DFT results

Within PET-OMat-S (machine-learned potential), FeGa2Te4 (P-42m) (-3.6% uniaxial strain along [001]) (remark: not the ground state) is found to have an energy relative to the unstrained cell of 2.779 meV/atom and a uniaxial stress, positive in tension of -0.826 GPa.

Within DFT-PBEsol, RhCu2Al4 (R-3m) is found to have a phonon-limited resistivity at 300 K of 14.6 μΩ cm.

Within vdW-DF3-opt1, As1 K2 Nb1 O6 (Fm-3m, #225) (remark: doubtful) is found to have a hole mass (harmonic mean over directions) of 1.362 m_e.

Hg1 Se1 Sn1 (P3m1, #156) was studied in hybrid DFT (HSE06), where its elastic constant C13 equals 12.65 GPa, its elastic constant C33 equals 12.95 GPa, its elastic constant C44 equals 4.85 GPa, its Poisson's ratio (Hill average) equals 0.355, its longitudinal speed of sound in a polycrystal equals 1.847 km/s and its transverse speed of sound in a polycrystal equals 0.876 km/s.

Cl1 Cs1 F6 (R-3, #148) was studied in hybrid DFT (HSE06), where its calculated smallest direct gap equals 4.759 eV.

C1 Cr1 Fe2 Sn1 (P4/mmm, #123) (uniaxially strained by -3% along [001]) was studied in mBEEF, where its volume equals 11.9 Å³/atom.

Within MACE-MPA-0 (machine-learned potential), Pd1 Pt3 (I4/mmm, #139) is found to have a lowest optical phonon at the zone centre (negative if imaginary) of 91.70 cm⁻¹.

Ba2 Cu1 O3 (Immm, #71) was studied in DFT (r2SCAN) (remark: without LO-TO splitting), where its top optical phonon equals 465 cm-1.

Within DFT (r2SCAN), Mg1 Se4 Zn3 (Pm, #6) is found to have a volume of 23.6 Å³/atom.

Hf1 Se2 Te2 Zr1 (Cm, #8) (+1.5% biaxial strain parallel to (100)) was studied in HSE06+D3(BJ) (remark: doubtful: the gap is so narrow that the bands may be crossed or inverted), where its calculated smallest direct gap equals 0.137 eV.

Cd2 O8 Sn3 (C2/m, #12) was studied in r2SCAN0, where its calculated band gap equals 4.18 eV.

Ga1 Ir1 Ti1 Zn1 (F-43m, #216) was studied in DFT-PBEsol, where its energy of formation equals -0.52 eV/atom.

Within MACE-MPA-0 (machine-learned potential), Ba1 Ca1 Pt1 Sr2 (P4/mmm, #123) is found to have a bulk modulus of 23 GPa.

Within PET-MAD-S 1.6+D3(BJ) (machine-learned potential), Ba2 F1 H1 I2 (P-4m2, #115) is found to have a bulk modulus of 31 GPa.

Within hybrid DFT (HSE06), MnP-type platinum monogermanide is found to have a density of states within about 0.2 eV of the Fermi level of 0.193 states/eV per atom.

hexagonal molybdenum ditelluride was studied in rev-vdW-DF2, where its volume equals 25.5 Å³/atom. When it is measured, the volume is 24.96 Å³/atom (diffraction).

Cd1 Cl6 K1 Tl1 (P312, #149) was studied in r2SCAN+SOC, where its mean electron mass equals 0.92 m_e.

tau-manganese aluminum (P4/mmm, #123) (-0.8% biaxial strain parallel to (110)) was studied in SevenNet-l3i5 (machine-learned potential) (remark: without LO-TO splitting), where its top optical phonon equals 320 cm-1.

Within DFT (LDA), Al1 Sc2 Tl1 (Fm-3m, #225) is found to have a volume of 20.0 Å³/atom.

Within N12-SX, Al1 Ba1 Cu1 Si2 (I-4m2, #119) (uniaxially strained by +1.6% along [001]) is found to have a calculated band gap of 0.00 eV.

Within DFT-PBEsol, C1 N4 Si2 (Aea2, #41) (uniaxially strained by -1.2% along [100]) (remark: without LO-TO splitting) is found to have a top optical phonon of 2306 cm-1.

Within HSE06+BSE, Al1 Mg2 Nb1 O6 (R3, #146) is found to have a binding energy of the lowest direct exciton of 1.313 eV, an energy of the lowest bright exciton of 4.317 eV and a refractive index at 589 nm with excitons of 2.109.

Within hybrid DFT (HSE06), Li1 Na2 S4 Ta1 (P-42m, #111) (uniaxially strained by +1% along [100]) is found to have a calculated smallest direct gap of 4.323 eV, an energy relative to the unstrained cell of 0.281 meV/atom and a uniaxial stress, positive in tension of 0.245 GPa.

Ca5NbO6 (C2/m) (+1.2% uniaxial strain along [100]) was studied in DFT (r2SCAN) (remark: without LO-TO splitting), where its top optical phonon equals 434 cm-1.